Calculated properties

crystal, space group, system, method, calculated minimum direct band gap [eV], experiment
AsI3, R-3, on the r2SCAN+rVV10 structure, LAK, 2.45, -
YbCl2 (ytterbium(II) chloride), Pbca, -, PBEsol, 1.00, -
CdI2-type zirconium diselenide, -, r2SCAN+rVV10 optimized structure, HSE06 with spin-orbit coupling, 1.63, smallest direct gap 1.61 eV
Na2CdGe2S6, Cc, -, HSE06+D3, 3.52, -